Simulation summary

MnPt (P4/mmm) by DFT (PBE) => atomic volume 15 Å³ per atom [experimental value: volume 14.66 Å³/atom (diffraction)]
AsMgRh (P6₃/mmc) by r2SCAN meta-GGA => E_f -0.4 eV/atom
actinium oxyfluoride (AcOF) (R3̄m) by r²SCAN+rVV10 => density ρ 8.26 g/cm³, energy above the convex hull of competing phases -55 meV per atom, energy of cohesion 6.70 eV/atom [experimental value: AcOF (Fm-3m): density 8.28 g/cm³ (298 K)]
half-Heusler ScAuSn (F-43m) by r²SCAN+rVV10 => E_f -0.9 eV/atom
KOH·3H₂O (Cmm2) by PBE0 => Eg (PBE0) 7.05 eV
potassium tetrafluoromanganate(III) (KMnF₄) (P1̄) by r²SCAN+U+rVV10 (remark: the magnetic order is undecided) => maximum local moment m_max 3.24 μ_B, saturation magnetization 0.58 T, energy gain of the FM state over the most stable alternative spin configuration 0.0 meV per magnetic atom [experimental value: KMnF4 (phase not stated): ordered moment 3.06 μB (for Mn, 1.6 K, neutron powder diffraction)]
FeO₃Rb₂ (Ama2) by r²SCAN+U => atomic volume 19 Å³ per atom
CdCs₃H₅ (I4/mcm) by r2SCAN meta-GGA => E_f -0.3 eV/atom
sodium aurate (NaAuO₂) (C2/m) by r²SCANh => magnetization M 0.0 μB/atom
O₄PZr (I4₁/amd) by r2SCAN meta-GGA => theoretical minimum vertical gap between the valence and conduction bands 1.23 eV
AgF₆GaTl₂ (Fm3̄m) by HSE06 hybrid DFT => theoretical energy gap 4.6 eV
Ba₂CuO₅Sn (P4/mmm) by r²SCAN+rVV10 => magnetization M 0.0 μB/atom